PBEsol+DMFT run on 2H-NbS2 (space group P63/mmc), +3% uniaxial strain along [11-20] finished: computed VBM–CBM gap = 0.00 eV [experimental value: unstrained NbS2 (P63/mmc): band gap = 0 eV (a metal, no gap)]
HSE06 run on MgNbCuNi (space group No. 216) finished: computed VBM–CBM gap = 0.00 eV
HSE06 run on CdAlBiTe (space group No. 160) finished: computed VBM–CBM gap = 0.55 eV
vdW-DF-cx run on RuMnTe4 (space group No. 10) finished: computed VBM–CBM gap = 0.00 eV
HSEsol run on CaAgSCl (space group R-3m), on the lattice of CaAgSeCl finished: computed VBM–CBM gap = 2.75 eV
DSH run on YCuSe2 (space group No. 166) finished: computed VBM–CBM gap = 3.34 eV
HSE06 run on gallium vanadate (space group No. 216) finished: computed VBM–CBM gap = 5.18 eV
r2SCAN run on CaZnBi (space group No. 139) finished: computed VBM–CBM gap = 0.00 eV
r2SCAN run on Ag2ZnGeTe4 (space group No. 82), +1.2% shear strain between [100] and [001] finished: computed VBM–CBM gap = 0.40 eV
HSE12 run on gallium(III) telluride (space group No. 9) finished: computed VBM–CBM gap = 1.68 eV [experimental value: Ga2Te3 (sphalerite type, F-43m): band gap = 1.1 eV]
HSE06 run on Na2Ga2OSe3 (space group No. 5), -0.5% uniaxial strain along [010] finished: computed VBM–CBM gap = 2.75 eV
PBEsol run on Sb4AlNAs4 (space group No. 82), -0.5% uniaxial strain along [110] finished: computed VBM–CBM gap = 0.00 eV
DD-RSH-CAM run on NaLiAl2Se4 (space group I-4) finished: computed VBM–CBM gap = 4.69 eV
MS-PBEl run on infinite-layer SrCuO2 (space group No. 123) finished: computed VBM–CBM gap = 0.00 eV [experimental value: SrCuO2 (phase not stated): optical gap = 1.8 eV]
AM05 run on B2PN (space group No. 160) (remark: doubtful: the gap is so narrow that the bands may be crossed or inverted) finished: computed VBM–CBM gap = 0.07 eV
HSE06 run on Hf2Au3Cu (space group No. 99) finished: computed VBM–CBM gap = 0.00 eV